{"compound": "K3GeSe3", "space_group": "C2/m", "system": "-2.4% isotropic strain within the (010) plane", "method": "r2SCAN0", "theoretical band gap [eV]": 3.76}
{"compound": "Mn2InB2", "space_group": "Cmmm", "method": "r²SCAN", "theoretical density [g/cm^3]": 7.938, "avg. NN distance rNN [Å]": 2.069, "a-axis lattice constant [Å]": 2.877, "b-axis lattice constant [Å]": 12.49, "unit cell dimension c [Å]": 2.868, "mean bond length between the Mn site and its 6 nearest neighbours [Å]": 2.122}
{"compound": "LiCdIrH6", "space_group": "F-43m", "method": "LDA (VWN)", "hole conductivity effective mass (directional harmonic mean) [m₀]": 0.640}
{"compound": "SrMg2Sn2", "space_group": "I4/mmm", "system": "ε = +2.4% along [110], all other strain components zero", "method": "LAK", "average DOS within approximately ±0.2 eV of the Fermi level [states/eV per atom]": 0.285, "strain energy Es [meV atom⁻¹]": 2.791, "σ_uniaxial (tensile > 0) [GPa]": 1.341}
{"compound": "Li2Cu3Ni3", "space_group": "Fmmm", "method": "r²SCAN", "theoretical density [g/cm^3]": 7.224, "avg. NN distance rNN [Å]": 2.467, "a-axis lattice constant [Å]": 6.917, "b-axis lattice constant [Å]": 7.038, "unit cell dimension c [Å]": 7.188, "mean Cu–neighbor distance (12 nearest neighbors) [Å]": 2.492}
{"compound": "Ti2Se", "space_group": "P63/mmc", "system": "-3.6% isotropic strain within the (0001) plane", "method": "PBEsol", "minimum optical phonon frequency ω_min at the Γ point (imaginary modes negative) [cm^-1]": 96.10}
{"compound": "W3Si4", "space_group": "I4/mmm", "method": "PBEsol", "minimum optical phonon frequency ω_min at the Γ point (imaginary modes negative) [cm^-1]": 128.0}
{"compound": "CaGeSeO6", "space_group": "P312", "method": "r2SCAN+rVV10", "remark": "doubtful", "hole conductivity effective mass (directional harmonic mean) [m₀]": 5.473}
{"compound": "ZrCuIn5", "space_group": "P4/mmm", "method": "HSE06", "remark": "doubtful: it includes the strain energy of another functional's geometry", "E_f [eV atom⁻¹]": -0.12}
{"compound": "Ag2HgSnS4", "space_group": "I-42m", "system": "+1% uniaxial strain parallel to [001]", "method": "HISS", "theoretical band gap [eV]": 1.56, "measured": "unstrained Ag2HgSnS4 (wurtzite-stannite, Pmn21): band gap 1.32 eV"}
{"compound": "Ge2Si", "space_group": "I-4m2", "method": "r²SCAN", "atomic volume [Å³ per atom]": 21.8}
{"compound": "Zr2AgIn", "space_group": "Cmmm", "method": "r2SCAN+rVV10", "theoretical band gap [eV]": 0.00}
{"compound": "ZrRhBi", "space_group": "F-43m", "system": "in the ZrRhSb lattice", "method": "BLYP", "theoretical band gap [eV]": 1.06}
{"compound": "SnPb4SeTe4", "space_group": "C2/m", "system": "-1% uniaxial strain parallel to [001]", "method": "PBEsol", "strain energy Es [meV atom⁻¹]": 0.413, "σ_uniaxial (tensile > 0) [GPa]": -0.411}
{"compound": "RbKAu2SeS", "space_group": "Amm2", "method": "r²SCAN", "remark": "doubtful: two programs disagree under PBEsol", "mean S–neighbor distance (2 nearest neighbors) [Å]": 2.319}
{"compound": "Na4H2O2BrCl", "space_group": "Pm", "method": "r²SCAN", "a-axis lattice constant [Å]": 6.130, "b-axis lattice constant [Å]": 3.698, "unit cell dimension c [Å]": 7.340, "theoretical density [g/cm^3]": 2.527, "avg. NN distance rNN [Å]": 1.857, "β angle of the conventional unit cell [degrees]": 107.6}
{"compound": "La2InGe", "space_group": "P4/mmm", "method": "HSE06", "atomic volume [Å³ per atom]": 28.2}
{"compound": "NiAs-type magnesium oxide", "space_group": "P63/mmc", "method": "PBEsol", "directionally averaged lattice thermal conductivity κL at 300 K [W m⁻¹ K⁻¹]": 17.08, "lattice contribution to the thermal conductivity normal to the c axis at 300 K [W m⁻¹ K⁻¹]": 17.10, "κph ∥ c at 300 K [W m⁻¹ K⁻¹]": 17.04, "lattice thermal conductivity (κxx + κyy + κzz)/3 at 300 K with one isotope per element [W m⁻¹ K⁻¹]": 17.64, "measured": "MgO (Fm-3m): thermal conductivity 60 W/(m K) (295 K), thermal conductivity 53 W/(m K) (300 K, time-domain thermoreflectance), thermal conductivity 38 W/(m K) (polycrystal, 311 K, spectroscopically pure)"}
{"compound": "Y2ScAlS6", "space_group": "R3", "method": "r2SCAN+D3(BJ)", "minimum optical phonon frequency ω_min at the Γ point (imaginary modes negative) [cm^-1]": 102.7, "mean electronic dielectric constant ε∞": 6.492, "orientationally averaged refractive index in the long-wavelength limit": 2.548, "linear birefringence (e-ray index minus o-ray index)": -0.009}
{"compound": "GaSc2Au", "space_group": "Fm-3m", "method": "r2SCAN-L", "E_f [eV atom⁻¹]": -0.68}
{"compound": "A15 Zr3Au", "space_group": "Pm-3n", "method": "PBEsol", "remark": "without LO-TO splitting", "highest-frequency Γ mode without LO–TO splitting [cm^-1]": 241}
{"compound": "Mg3CdO4", "space_group": "Imm2", "system": "in the Mg3ZnO4 lattice", "method": "HSE06", "theoretical band gap [eV]": 3.63}
{"compound": "In2AlAsSb2", "space_group": "I-4m2", "method": "r²SCAN", "a-axis lattice constant [Å]": 4.442, "unit cell dimension c [Å]": 18.84, "theoretical density [g/cm^3]": 5.136, "avg. NN distance rNN [Å]": 2.678, "shortest As nearest-neighbour distance [Å]": 2.674, "longest center-to-vertex distance in the As coordination polyhedron [Å]": 2.674}
{"compound": "In3P2Sb", "space_group": "Cm", "method": "HISS", "theoretical band gap [eV]": 0.60}